Computed values

| Compound | Symmetry | Theory | Bulk modulus B0 [GPa] | expt. |
|---|---|---|---|---|
| Ta2BP | P63/mmc | PBEsol | 236 | - |
| C40 tantalum disilicide | P6422 | HSE06 | 201 | bulk modulus = 192.5 GPa (295 K, resonant ultrasound spectroscopy) |
| ordered Pt5Se0.5S3.5 | P1 | PET-MAD-S 1.6 (machine-learned potential) | 149 | - |
| WNi3 | Pm-3n | PBEsol | 270 | - |
| MgTaGe | P4/nmm | PET-OMat-S (machine-learned potential) | 95 | - |
| ordered NiGa0.8Al0.2 | P4/mmm | MACE-MPA-0 (machine-learned potential) | 158 | - |
| Sb2SSe2 | Cm | r²SCAN+D3(BJ) | 36 | - |
| Sc4ZrRh | C2/m | PET-OMat-S (machine-learned potential) | 70 | - |
| ordered BeSiAs0.5P1.5 | Pm | SOGGA11 | 95 | - |
| Nb4VMn5 | P4/mmm | PBEsol | 242 | - |
| HfTa4C5 | I4/m | PET-OMat-S (machine-learned potential) | 295 | - |
| Ba2Sr4Te5S | P-1 | HSE06 | 34 | - |